Mo2O5 (I41/amd); DFT-r2SCAN; ρ: 5.02 g/cm^3; cohesive energy: 5.68 eV/atom; density of states at the Fermi level: 0.285 per eV per atom
monoclinic SrCa2LaNiFeNb2O12 (Cc, no. 9); DFT-r2SCAN; magnetic moment: 0.0 Bohr magnetons per atom
orthorhombic Ga2RuO6 (Pbcn, no. 60); DFT-HSE06 (remark: the magnetic order is undecided); magnetic moment: 0.0 Bohr magnetons per atom
tetragonal BeGe5Sb2 (P-4m2, no. 115); DFT-r2SCAN; volume: 24 Å^3/atom
rhombohedral Sc3RhO6 (R-3, no. 148); DFT-HSE06; theoretical lowest direct bandgap: 3.86 eV; bandgap calculated with spin–orbit coupling (SOC): 3.85 eV
Cu2Ni2O5 (P2/m); r2SCAN+U; ρ: 6.28 g/cm^3; density of states at the Fermi level: 0.134 per eV per atom
tetragonal Th3IrH4O4 (P4/mbm, no. 127); DFT-HSE06; theoretical band gap: 0.0 eV
triclinic BaMo2O7 (P-1, no. 2); DFT-r2SCAN; volume: 15 Å^3/atom
Hf2Mn3Al (R-3m); DFT-r2SCAN; formation energy from the elements: -0.3 eV/atom
monoclinic ScZr3N5 (C2/m, no. 12); r2SCAN+rVV10; magnetic moment: 0.0 Bohr magnetons per atom
LiHg2InS4 (I-4); r2SCAN+rVV10; ρ: 5.67 g/cm^3; decomposition energy ΔE_d (compound minus competing phases): 23 meV/atom; cohesive energy: 2.92 eV/atom
orthorhombic Rb2CuPd2S4 (Fmmm, no. 69); r2SCAN+rVV10; volume: 24 Å^3/atom
orthorhombic Y2FeS4 (Cmc2_1, no. 36); r2SCAN+rVV10; ρ: 4.16 g/cm^3; decomposition energy ΔE_d (compound minus competing phases): 54 meV/atom; cohesive energy: 5.53 eV/atom
orthorhombic PaNiAg4 (Cmcm, no. 63); DFT-r2SCAN; ρ: 11.32 g/cm^3; decomposition energy ΔE_d (compound minus competing phases): 32 meV/atom; cohesive energy: 3.83 eV/atom; density of states at the Fermi level: 0.57 per eV per atom
monoclinic BaY2Te4 (P2/m, no. 10), ISPIN = 1; DFT-r2SCAN; volume: 40 Å^3/atom; vs experiment: BaY2Te4 (Pnma): volume = 34.95 Å³/atom (diffraction)
rhombohedral FeVS3 (R3c, no. 161); DFT-r2SCAN; formation energy from the elements: -0.8 eV/atom